Computed values

Ti$_2$PbSrO$_6$ (Pmm2, orthorhombic), +3.6% uniaxial strain along [010] | DFT-PBE (remark: doubtful) | lattice parameter a: 3.897 angstrom | cell length c: 4.174 angstrom | crystallographic density D$_x$: 6.244 g cm⁻³ | distance from titanium to the closest atom in its first coordination shell: 1.791 angstrom | longest Ti bond length in the first coordination shell: 2.046 angstrom | mean ε$_{trans}$: -4.804 %
Al$_4$InScN$_6$ (Cm, monoclinic), +1.5% biaxial strain in the (010) plane | DFT-PBEsol | lattice parameter a: 5.716 angstrom | unit cell dimension b: 9.680 angstrom | cell length c: 5.189 angstrom | crystallographic density D$_x$: 4.069 g cm⁻³ | ⟨d$_{NN}$⟩: 1.944 angstrom | distance from nitrogen to the closest atom in its first coordination shell: 1.903 angstrom
AgK$_5$S$_3$ (P-62m, hexagonal), +3% biaxial strain in the (0001) plane | DFT-PBEsol | lattice parameter a: 8.716 angstrom | cell length c: 4.650 angstrom | crystallographic density D$_x$: 2.169 g cm⁻³ | ⟨d$_{NN}$⟩: 2.890 angstrom | distance from potassium to the closest atom in its first coordination shell: 3.124 angstrom | longest K bond length in the first coordination shell: 3.338 angstrom
Cu$_2$Co$_8$TaTi (R3m, rhombohedral) | DFT-PBEsol | lattice parameter a: 4.599 angstrom | cell length c: 22.55 angstrom | crystallographic density D$_x$: 9.981 g cm⁻³ | ⟨d$_{NN}$⟩: 2.422 angstrom | distance from copper to the closest atom in its first coordination shell: 2.681 angstrom | longest Cu bond length in the first coordination shell: 2.824 angstrom
Ta$_2$O$_5$ (Pmmn, orthorhombic) | DFT-PBEsol | lattice parameter a: 3.845 angstrom | unit cell dimension b: 13.01 angstrom | cell length c: 3.868 angstrom | crystallographic density D$_x$: 7.583 g cm⁻³ | ⟨d$_{NN}$⟩: 1.929 angstrom | distance from tantalum to the closest atom in its first coordination shell: 1.903 angstrom [experimental value: Ta2O5 (rhombic): density 8.2 g/cm³]
zincblende InN, -1% uniaxial strain along [111] | DFT-PBE | lattice parameter a: 5.030 angstrom | crystallographic density D$_x$: 6.724 g cm⁻³ | ⟨d$_{NN}$⟩: 2.174 angstrom | distance from indium to the closest atom in its first coordination shell: 2.174 angstrom | longest In bond length in the first coordination shell: 2.180 angstrom | mean ε$_{trans}$: 0.245 % [experimental value: unstrained InN (cubic, F-43m): a = 4.98 Å (300 K), density 6.97 g/cm³ (X-ray)]
WHfO$_5$ (Pmma, orthorhombic), at 2.5 GPa | DFT-PBEsol | lattice parameter a: 7.333 angstrom | unit cell dimension b: 3.810 angstrom | cell length c: 6.184 angstrom | crystallographic density D$_x$: 8.503 g cm⁻³ | ⟨d$_{NN}$⟩: 1.910 angstrom | distance from hafnium to the closest atom in its first coordination shell: 1.945 angstrom
SnP (I4mm), -1% biaxial strain in the (001) plane | DFT-PBE | lattice parameter a: 3.829 angstrom | cell length c: 6.132 angstrom | crystallographic density D$_x$: 5.529 g cm⁻³ | ⟨d$_{NN}$⟩: 2.633 angstrom | distance from phosphorus to the closest atom in its first coordination shell: 2.633 angstrom | longest P bond length in the first coordination shell: 2.742 angstrom [experimental value: SnP (GeP type, tetragonal, I4mm): density 5.68 g/cm³ (high-pressure phase quenched to ambient, powder X-ray diffraction); unstrained SnP (I4mm): a = 3.831, c = 5.963 Å]
Mn$_4$Y$_2$Ba$_2$O$_{11}$ (Cmmm, orthorhombic) | PBE+U | lattice parameter a: 8.155 angstrom | unit cell dimension b: 15.48 angstrom | cell length c: 3.838 angstrom
AgCsO (I4/mmm, tetragonal) | DFT (r2SCAN) | lattice parameter a: 10.27 angstrom | cell length c: 6.203 angstrom | crystallographic density D$_x$: 5.218 g cm⁻³ | ⟨d$_{NN}$⟩: 2.365 angstrom [experimental value: a = 10.243, c = 6.168 Å (diffraction); AgCsO (KAgO type, I-4): density 5.1 g/cm³ (directly measured density)]
HfTi2NiSi4 (Pm), +0.75% biaxial strain in the (100) plane | DFT (r2SCAN) | lattice parameter a: 4.889 angstrom | unit cell dimension b: 3.721 angstrom | cell length c: 6.838 angstrom | crystallographic density D$_x$: 6.032 g cm⁻³ | ⟨d$_{NN}$⟩: 2.416 angstrom | distance from titanium to the closest atom in its first coordination shell: 2.584 angstrom
MgZnO2 (P3m1) | DFT-PBEsol | lattice parameter a: 3.263 angstrom | cell length c: 15.44 angstrom | crystallographic density D$_x$: 4.258 g cm⁻³ | ⟨d$_{NN}$⟩: 1.973 angstrom
Ge$_3$Sn (P2$_1$/m, monoclinic), +0.8% biaxial strain in the (001) plane | DFT (r2SCAN) | lattice parameter a: 6.933 angstrom | unit cell dimension b: 4.167 angstrom | cell length c: 7.225 angstrom | crystallographic density D$_x$: 5.355 g cm⁻³ | ⟨d$_{NN}$⟩: 2.536 angstrom | distance from tin to the closest atom in its first coordination shell: 2.591 angstrom
TiSnPb$_2$O$_6$ (R3m, rhombohedral), -0.8% uniaxial strain along [0001] | DFT-PBE | lattice parameter a: 5.745 angstrom | cell length c: 14.08 angstrom | crystallographic density D$_x$: 8.382 g cm⁻³ | ⟨d$_{NN}$⟩: 2.083 angstrom | distance from tin to the closest atom in its first coordination shell: 2.033 angstrom | longest Sn bond length in the first coordination shell: 2.134 angstrom
AlInP$_2$ (P3m1, trigonal) | DFT (r2SCAN) | lattice parameter a: 4.007 angstrom | cell length c: 6.608 angstrom | crystallographic density D$_x$: 3.682 g cm⁻³ | ⟨d$_{NN}$⟩: 2.415 angstrom
W3MoSe8 (Imm2), +2% biaxial strain in the (010) plane | PBE+D3(BJ) | lattice parameter a: 3.346 angstrom | unit cell dimension b: 25.35 angstrom | cell length c: 5.796 angstrom | crystallographic density D$_x$: 8.643 g cm⁻³ | ⟨d$_{NN}$⟩: 2.546 angstrom | distance from tungsten to the closest atom in its first coordination shell: 2.541 angstrom